{"compound": "Co4NiRu3", "space_group": "C222, orthorhombic", "method": "PET-OMat-S (machine-learned potential)", "remark": "without LO-TO splitting", "highest-frequency Γ mode without LO–TO splitting [cm^-1]": 245}
{"compound": "LaAlWO6", "space_group": "P312", "method": "PET-MAD-S 1.6 (machine-learned potential)", "C44 [GPa]": 60.77, "Hill-averaged Poisson ratio": 0.313, "polycrystalline longitudinal sound velocity [km s⁻¹]": 6.048, "shear sound speed (polycrystalline) [km s⁻¹]": 3.156, "Debye temperature ΘD from the average sound velocity [K]": 449.9}
{"compound": "Ga2MnPt3", "space_group": "P-3m1, trigonal", "method": "GGA-PBEsol", "remark": "not the ground state", "shear sound speed (polycrystalline) [km s⁻¹]": 1.707, "Debye temperature ΘD from the average sound velocity [K]": 235.2}
{"compound": "ordered AlTe0.5S0.5", "space_group": "C2/m, monoclinic", "method": "rev-vdW-DF2", "V/N [Å³/atom]": 27}
{"compound": "F6NaRb2Tl", "space_group": "R-3, rhombohedral", "system": "biaxial ε∥ = -1.5%, (0001) plane", "method": "TM", "V/N [Å³/atom]": 17}
{"compound": "rhombohedral BaBiO3", "system": "uniaxial ε_[0001] = +1.6%, ε⊥ = 0", "lab value": "unstrained BaBiO3 (monoclinic distorted perovskite, C2/m): highest zone-centre phonon 570 cm⁻¹ (Raman scattering)", "method": "GGA-PBEsol", "remark": "without LO-TO splitting", "highest-frequency Γ mode without LO–TO splitting [cm^-1]": 464}
{"compound": "YZn2Zr", "space_group": "Fm-3m, cubic", "method": "rev-vdW-DF2", "density of states N(E) averaged over approximately EF ± 0.2 eV [states/eV per atom]": 1.098, "average band velocity magnitude at EF [10⁵ m/s]": 2.355}
{"compound": "Au2CuPt3", "space_group": "P-3m1, trigonal", "method": "r2SCAN+rVV10", "V/N [Å³/atom]": 15}